| formula | space group | system | method | result | measured |
|---|---|---|---|---|---|
| InSb₂Te₄ | R-3m | - | r²SCAN | intraband plasma energy at the r2SCAN level 2.54 eV; r2SCAN resistivity of a square wire of width 8 nm at 300 K 251.1 μΩ-cm; r2SCAN electron-phonon resistivity at 77 K in the Ziman approximation 60.75 μΩ-cm; Drude mean free time of electrons at 300 K from the r2SCAN functional 2.9 fs; phonon-limited (1/ρ)(dρ/dT) at T = 300 K from r2SCAN 0.338 % per K; resistivity ratio of the least conductive to the most conductive direction at the r2SCAN level 1.77 | - |
| Mg₂ZnTe₃ | Cc | - | r²SCAN | lattice contribution to the thermal conductivity along a at 300 K (Boltzmann transport, r2SCAN functional) 11.11 W/(m·K); lattice thermal cond. κ_latt ∥ b (T = 300 K, r2SCAN, Boltzmann eq.) 10.23 W/(m·K); lattice contribution to the c-axis thermal conductivity at 300 K from Boltzmann transport theory at the r2SCAN level 11.11 W/(m·K); thermal-conductivity-weighted median phonon mean free path at 300 K from r2SCAN BTE calculations 266.7 nm; mean κ_lat at 300 K with no phonon–isotope scattering (r2SCAN phonon BTE) 11.05 W/(m·K); relative weight of four-phonon processes in the scattering of heat-conducting phonons at 300 K (r2SCAN Boltzmann transport) 16.5 % | - |
| LiInSiO₄ | Pnma | - | r²SCAN with the gap of HSE06, with independent particles | k_film(633 nm) 0.00; thin-film refractive index (n) at λ = 633 nm 1.74 | - |
| InGa₂As₃ | Cc | - | r²SCAN+rVV10 | compression modulus 69 GPa | - |
| Zn₂SeS | P3m1 | - | r²SCAN+rVV10 | Debye sound velocity 2.85 km s⁻¹; maximum sound velocity over all directions 5.44 km s⁻¹; speed of the slowest acoustic mode in its slowest direction 2.33 km s⁻¹; polycrystalline specific acoustic impedance ρv_L 23.6 MRayl; Cahill–Watson–Pohl κL,min at T = 300 K 0.68 W/(m·K) | - |
| Zr3BN | Cmcm | - | r²SCAN | magnetization M 0.00 Bohr magnetons per atom | - |
| BaAu₃Cd₂ | Cmcm | (130)-oriented surface | r²SCAN | specific surface energy 0.65 J/m2 | - |
| MnIn₂F₆ | Imma | - | r²SCAN+U | computed smallest valence-to-conduction band separation at the same k-point 2.69 eV | - |
| HfZrPt₆ | P6₃/mmc | - | r²SCAN | modulus of rigidity (G) 111 GPa; Young's modulus E 290 GPa | - |
| double perovskite Ca₂FeMoO₆ | - | - | r²SCAN+U | magnetization M 0.00 Bohr magnetons per atom | saturation moment per atom = 0.36 μB (B-site ordered monoclinic double perovskite, ceramic, 5 K, SQUID magnetometry) |
| yttrium digermanate | P4₃2₁2 | - | r²SCAN, harmonic | lowest zone-centre optical mode frequency calculated with r2SCAN (negative if imaginary) 65 1/cm; ω_max(Γ) (r2SCAN, no LO-TO splitting) 887 1/cm; lowest phonon frequency at cell-doubling wave vectors from r2SCAN (negative values denote imaginary modes) 38 1/cm; r2SCAN most negative phonon frequency (0 if no imaginary modes) 0 1/cm; maximum phonon wavenumber at the r2SCAN level 896 1/cm; r²SCAN mean phonon frequency 378 1/cm | - |
| Cu₂ZnSiTeS₃ | Cm | - | strained cells' stresses (r²SCAN) | longitudinal modulus used as AMSET input 122 GPa | - |